Simulation summary

hybrid DFT (HSE06) run on rubidium calcium fluoride (RbCaF3) (space group #127), Sr_Rb, 1 in 6 finished: computed largest E_g near the Fermi energy = 8.225 eV, computed energy gap between occupied and unoccupied states = 0.000 eV; vs lab value: undoped RbCaF3 (perovskite, Pm-3m): band gap = 10.8 eV (impurity luminescence excitation spectrum)
vdW-DF3-opt2 run on Mg-Y-Zn compound MgYZn (space group #189), (10-10) slab, 6.4 Å film finished: work function φ = 3.32 eV
PET-OMat-S (machine-learned potential) run on Ni6BSi2 (space group #157), Ge_Si, 1 in 6 finished: substitutional energy = 0.79 eV
DFT-PBEsol run on Mn-Co-Ru compound MnCo3Ru2 (space group #38) finished: DOS within ~0.4 eV of E_F = 1.282 states/eV per atom, MnRu5–MnCo5 mixing energy (Amm2 endmembers as reference) = 37.36 meV atom⁻¹
WC run on lanthanum rhodium gold antimonide (La2Rh3AuSb4) (space group #21), Ca_La, 1 in 6 finished: DOS within ~0.4 eV of E_F = 0.525 states/eV per atom
MS1 run on strontium thioaluminate (SrAl2S4) (space group #97) finished: harmonic mean of the directional hole effective masses = 1.445 m_e
DFT (r2SCAN) run on V-Mo-Cr compound V3Mo2Cr4 (space group #164), (10-10) slab, 3.6 Å film finished: computed E_g = 0.00 eV
DFT (r2SCAN) run on MgScAlO4 (space group Imma), neutral Sc vacancy, 28-atom cell finished: mean outward relaxation of the nearest neighbours around the defect = 0.112 Å, maximum displacement of a host atom from its unrelaxed position = 0.150 Å
hybrid DFT (HSE06) run on indium antimonide (InSb), Mo_In, 1 in 16 (remark: doubtful: the k-mesh, or the interpolation on it, may be too coarse) finished: computed largest E_g near the Fermi energy = 0.392 eV, net spin magnetisation per cell = 3 μ_B, highest spin moment of any atom = 1.848 μ_B; vs lab value: undoped InSb (F-43m): band gap = 0.16 eV
PET-OMat-S (machine-learned potential) run on TiTaAl (space group P63/mmc) finished: bulk modulus K = 140 GPa
r²SCAN+D3(BJ)-ATM run on barium scandium titanium oxide (Ba3ScTi2O9) (space group #164), neutral V_Ti, 30-atom cell, from the pure elements finished: defect formation energy = 15.45 eV
HISS run on MnP-type palladium monosilicide, Mg_Pd, 1 in 16 finished: DOS within ~0.4 eV of E_F = 0.227 states/eV per atom
r²SCAN+rVV10 run on titanium nickel silicide (TiNi5Si) (space group #123), Fe_Ni (12-fold site), 1 in 20 finished: substitutional energy = 1.07 eV
DFT (LDA) run on CuPt-type PdAg finished: DOS within ~0.4 eV of E_F = 0.509 states/eV per atom
BEEF-vdW run on Zr6C5O (space group C2/m) finished: DOS within ~0.4 eV of E_F = 0.228 states/eV per atom
hybrid DFT (HSE06) run on Sr2OI2 (space group #72), S_I, 1 in 12 finished: substitutional energy = 2.03 eV